How well do first-principles methods describe C12H14CoF2N2O8 (C2/m)?

### Volume
| source | value | notes |
|---|---|---|
| r2SCAN+rVV10 | 9.11 Å³/atom | calculated |
| expt. | 9.67 Å³/atom | 293 K, diffraction |